MgZn5S3Te3 in No. 157 by r2SCAN -> E_form -0.76 eV atom⁻¹
SnGeSb4Te8 in No. 12 by rev-vdW-DF2 -> E_form -0.15 eV atom⁻¹
MgSnCdZnO4 in Pmmm by PBEsol -> E_form -1.34 eV atom⁻¹
rhombohedral Al4C3 in No. 166 by PET-OMAD-S+D3(BJ) (machine-learned potential) -> E_form -0.09 eV atom⁻¹ [observed: formation enthalpy = -208.8 kJ/mol (298.15 K)]
BaPbHfZrO6 in No. 47 by MACE-MPA-0+D3(BJ) (machine-learned potential) -> E_form -3.11 eV atom⁻¹
Zr2Sn2S4TeSe3, atomically thin sheet by revPBE -> E_form -0.85 eV atom⁻¹
intermetallic Ta2NbAl9 in No. 12 by PET-OMat-S (machine-learned potential) -> E_form -0.35 eV atom⁻¹
hafnium titanium chromium nitride (HfTi5Cr2N8) in No. 139 by r2SCAN (remark: not the ground state) -> E_form -1.67 eV atom⁻¹
intermetallic Co10AgPd3 in No. 6 by MACE-MPA-0 (machine-learned potential) -> E_form 0.14 eV atom⁻¹
tantalum niobium vanadium nitride (Ta3NbV2N6) in No. 143 by AM05 (remark: doubtful: it includes the strain energy of another functional's geometry) -> E_form -1.18 eV atom⁻¹
Na2LiN3O6 in No. 44 by PBEsol -> E_form -0.95 eV atom⁻¹
SnSb2Se2Te2 in No. 160 by vdW-DF-cx -> E_form -0.26 eV atom⁻¹
InGaSTe in No. 31 by PET-OMAD-S (machine-learned potential) -> E_form -0.37 eV atom⁻¹
ordered Sn0.5Ge0.25Si0.25 in No. 12 by PBE+D3 (remark: doubtful: it includes the strain energy of another functional's geometry) -> E_form 0.10 eV atom⁻¹
yttrium scandium niobium oxide (YScNb2O8) in No. 3 by PBEsol -> E_form -3.20 eV atom⁻¹
ordered VAs0.5P0.5 in No. 38 by PBEsol -> E_form -0.71 eV atom⁻¹
molybdenum telluride (MoTe2) in No. 205 by r2SCAN (remark: doubtful: it includes the strain energy of another functional's geometry) -> E_form -0.06 eV atom⁻¹ [observed: MoTe2 (P21/m): formation enthalpy = -84 kJ/mol (powder, 298.15 K, quoted from O'Hare and Hope)]
MoP in P-6m2 by PBEsol -> E_form -0.76 eV atom⁻¹
zinc telluride (ZnTe) by PBE -> E_form -0.47 eV atom⁻¹ [observed: formation enthalpy = -120 kJ/mol (zincblende (B3), 298 K)]
TaNbTe4Se4 in No. 3 by PBEsol -> E_form -0.43 eV atom⁻¹
K3NaAu8 in P3m1 by PBE -> E_form -0.31 eV atom⁻¹
In3SbAs2 in No. 36 by PBE (remark: doubtful: it includes the strain energy of another functional's geometry) -> E_form -0.19 eV atom⁻¹
AuCuAl2 in P21/m by PBEsol -> E_form -0.27 eV atom⁻¹
PdSi in P213 by PW91 (remark: doubtful: it includes the strain energy of another functional's geometry) -> E_form -0.34 eV atom⁻¹ [observed: PdSi (Pnma): formation enthalpy = -57.7 kJ/mol (298 K)]
ordered Cs0.25Rb0.75H in No. 221 by SCAN (remark: doubtful: it includes the strain energy of another functional's geometry) -> E_form -0.25 eV atom⁻¹
intermetallic Ni2CuSn in No. 40 by PBE -> E_form -0.12 eV atom⁻¹
In4Sb3N in No. 215 by LDA -> E_form 0.08 eV atom⁻¹
indium gallium aluminum phosphide (InGa2Al3P6) in No. 8 by PET-OMat-S+D3(BJ) (machine-learned potential) -> E_form -0.45 eV atom⁻¹
cesium rubidium gallium sulfide (Cs3RbGa4S8) in No. 5 by r2SCAN -> E_form -1.24 eV atom⁻¹
W2Mo2Se3STe4, atomically thin sheet by PBE -> E_form -0.39 eV atom⁻¹
intermetallic AgCuAu2Sn2 in No. 63 by PBE -> E_form -0.09 eV atom⁻¹
zinc tin oxide (ZnSn2O5) in No. 63 by MACE-MPA-0+D3(BJ) (machine-learned potential) -> E_form -1.76 eV atom⁻¹